| crystal | space group | method | remark | formation enthalpy [eV per atom] | lab value |
|---|---|---|---|---|---|
| cubic KNaGeF$_{6}$ | #216 | GGA-PBE | - | -2.7 | - |
| monoclinic CuSiO$_{3}$ (copper metasilicate) | #8 | r²SCAN | doubtful: it includes the strain energy of another functional's geometry | -1.8 | - |
| D019 lanthanum trialuminide | - | GGA-PBE | - | -0.5 | formation enthalpy = -176 kJ/mol (powder, direct calorimetry) |
| orthorhombic Li$_{2}$SeO$_{4}$ (lithium selenate) | #63 | r²SCAN | - | -1.5 | Li2SeO4 (R-3): formation enthalpy = -1127.7 kJ/mol, or -1.6697 eV/atom (single crystal, 298.15 K, solution calorimetry) |